At the GGA-PBEsol level, Fe2RuNi2 (space group I4mm) (remark: doubtful) shows a magnetic moment of 1.06 μ_B/atom.

At the GGA-PBE level, FeNiB2 (space group Amm2) (+0.75% uniaxial strain along [100]) shows a mean atomic volume of 8.0 Å³ per atom.

According to DFT-LDA, ordered Cd0.25Zn0.75O (space group P3m1) (+4.5% uniaxial strain along [0001]) has a mean atomic volume of 12.6 Å³ per atom.

In the lab, PbTiO3 (P4mm) at ambient pressure shows a volume of 12.68 Å³/atom (298 K, diffraction). At the GGA-PBEsol level, cubic PbTiO3 (space group Pm-3m) (at 5 GPa) shows a mean atomic volume of 11.7 Å³ per atom.